{"compound": "InGeSe3", "space_group": "P-31m, trigonal", "system": "(0001) slab", "method": "r2SCAN", "valence band maximum below the vacuum level [eV]": 6.22}
{"compound": "C40 TaSi2", "space_group": "P6222", "method": "r2SCAN", "average volume per atom [Å³/atom]": 14.4, "measured": "volume = 14.47 Å³/atom (diffraction)"}